First-principles data

We ran RPBE on the LaNiBN (001) surface [P4/nmm, #129] (7.5-Å-thick slab) and found that its work function is 1.96 eV. When the (0001) surface of α-quartz SiO2 [P3221] (5.5 Å film) is calculated with DFT (LDA), the conduction band minimum below the vacuum level is 4.97 eV. As measured, SiO2 (amorphous) has an electron affinity of 0.9 eV (298 K). When ordered Ni<sub>6</sub>Al<sub>0.5</sub>Ga<sub>0.5</sub>Si [I4/mmm, #139] is calculated with revTPSS (remark: doubtful), the density of states N(E) averaged over approximately E<sub>F</sub> ± 0.4 eV is 0.716 states/eV per atom. When the Al<sub>3</sub>P<sub>2</sub>As (100) surface [Pmn2<sub>1</sub>, #31] (3.9-Å-thick slab) is calculated with DFT (LDA), the conduction band minimum below the vacuum level is 3.92 eV. We ran GW (G₀W₀@PBE) on ordered CsAl<sub>0.5</sub>Ga<sub>0.5</sub>S<sub>2</sub> [C2, #5] and found that its calculated band-gap energy is 5.02 eV. When ordered Sr<sub>0.875</sub>Ca<sub>0.125</sub> [Fm-3m, #225] is calculated with MACE-MPA-0 (machine-learned potential), the E<sub>form</sub> is 0.01 eV per atom. When a (100) film of platinum digermanide (approximately 12 Å thick, with Pb on the outermost Ge sites) is calculated with DFT-r2SCAN, the work function is 4.24 eV. When defect chalcopyrite zinc aluminum selenide is calculated with DFT-PBE, the calculated largest energy gap near the Fermi level is 2.138 eV and the calculated E<sub>LUMO</sub> − E<sub>HOMO</sub> is 2.138 eV. In experiments on it, the band gap is 3.52 eV (13 K, optical energy gap). When the B2 MgSc (110) surface [Pm-3m, #221] (15.1-Å-thick slab) is calculated with DFT (LDA), the calculated band-gap energy is 0.00 eV. We ran optB88-vdW on the (100) surface of orthorhombic PtSi [Pnma] (13.9 Å film) and found that its density of states N(E) averaged over approximately E<sub>F</sub> ± 0.2 eV is 0.280 states/eV per atom. We ran PET-MAD-S 1.6 (machine-learned potential) on Y<sub>4</sub>P<sub>2</sub>Se<sub>3</sub> [P-43m, #215] and found that its longitudinal sound velocity v<sub>l</sub> (polycrystalline) is 3.838 km s⁻¹, its shear sound speed (polycrystalline) is 1.258 km s⁻¹ and its Debye temperature (elastic) is 134.2 K. When ordered Zn<sub>0.75</sub>Cd<sub>0.25</sub>Te<sub>0.5</sub>Se<sub>0.5</sub> [Cmm2, #35] is calculated with DFT-PBEsol, the E<sub>form</sub> is -0.49 eV per atom. When Ni<sub>3</sub>Cu<sub>2</sub>Ag<sub>3</sub>Sn<sub>4</sub> [P2/m, #10] is calculated with DFT-PBE, the density of states N(E) averaged over approximately E<sub>F</sub> ± 0.4 eV is 0.417 states/eV per atom. When a sheet of 1T-tin diselenide (4 layers thick) is calculated with PET-MAD-S 1.6+D3(BJ) (machine-learned potential), the cleaving energy is 0.31 J m⁻². We ran GLLB-SC on cubic gallium phosphide and found that its calculated E<sub>g</sub>^dir is 2.702 eV. In the lab, it shows a smallest direct gap of 2.78 eV (zincblende, 300 K). We ran r2SCAN+D3(BJ) on the Al<sub>3</sub>PAs<sub>2</sub> (11-20) surface [P3m1, #156] (5.9-Å-thick slab) and found that its conduction band minimum below the vacuum level is 5.10 eV. When ordered MgIn<sub>1.5</sub>Al<sub>0.5</sub>O<sub>4</sub> [R-3m, #166] is calculated with optB88-vdW, the conduction-band effective mass is 0.27 m₀. When PbSi<sub>2</sub>N<sub>4</sub> [Cc, #9] is calculated with DFT-PBE (remark: doubtful), the static dielectric constant is 18.4. We ran SevenNet-0 (machine-learned potential) on the (100) surface of rutile VO2 [P42/mnm] (6.9 Å film) and found that its γ<sub>surf</sub> is 0.67 J m⁻². When the Sc<sub>2</sub>InN<sub>3</sub> (10-10) surface [P-3m1, #164] (8.4-Å-thick slab) is calculated with DFT-r2SCAN, the conduction band minimum below the vacuum level is 3.33 eV. When the point defect Cl<sub>S</sub> (site 1 of 2) in ordered SnS<sub>1.5</sub>Te<sub>0.5</sub> [Ima2, #46] (substituted fraction x = 1/12) is calculated with DFT-r2SCAN, the substitution energy E<sub>sub</sub> is -0.60 eV. We ran DFT-PBE on ordered Hf<sub>0.5</sub>Zr<sub>0.5</sub>O<sub>2</sub> [P2<sub>1</sub>/m, #11] and found that its a-axis lattice constant is 5.254 angstrom, its cell length b is 3.607 angstrom and its unit-cell parameter c is 7.209 angstrom. We ran DFT (LDA) on SnSiGe2 [R3m] and found that its density of states N(E) averaged over approximately E<sub>F</sub> ± 0.4 eV is 0.056 states/eV per atom. We ran EAM (force field) on the TaWMo<sub>2</sub> (010) surface [Cmm2, #35] (11.4-Å-thick slab) and found that its γ<sub>surf</sub> is 2.22 J m⁻². We ran DFT-PBEsol on HfNiSi<sub>2</sub> [Pmn2<sub>1</sub>, #31] and found that its density of states N(E) averaged over approximately E<sub>F</sub> ± 0.2 eV is 0.294 states/eV per atom. We ran AM05 on the neutral point defect V<sub>Te</sub> (site 1 of 2) in ordered PbSe<sub>0.2</sub>Te<sub>0.8</sub> [I4/mmm, #139] (periodic cell with 30 atoms) (remark: doubtful) and found that its net spin magnetization integrated over the cell is 0.191 Bohr magnetons and its maximum local spin moment is 0.051 Bohr magnetons. When HfZr2NbN4 [P-6m2] is calculated with MACE-MPA-0 (machine-learned potential), the single-crystal elastic constant C44 is 139.6 GPa. We ran MACE-MPA-0 (machine-learned potential) on AgSe<sub>3</sub> [Im-3m, #229] and found that its E<sub>form</sub> is 0.03 eV per atom. When a sheet of ordered Sn<sub>0.75</sub>Ge<sub>0.25</sub>Se<sub>2</sub> [P2/m, #10] (1-layer-thick film) is calculated with revPBE+D3(BJ), the E<sub>vac</sub> − E<sub>VBM</sub> is 5.78 eV. We ran DFT-PBEsol on LuTaO4 [P2/c] (remark: doubtful: it includes the strain energy of another functional's geometry) and found that its E<sub>form</sub> is -3.26 eV per atom. We ran DFT (LDA) on a sheet of hafnium diselenide [P6<sub>3</sub>/mmc, #194] (2 layers thick) and found that its conduction band minimum below the vacuum level is 5.87 eV. When the aluminum sulfide (10-11) surface [R-3c, #167] (5.0-Å-thick slab) is calculated with r2SCAN+D4 (remark: doubtful: it includes the strain energy of another functional's geometry), the γ<sub>surf</sub> is 0.63 J m⁻².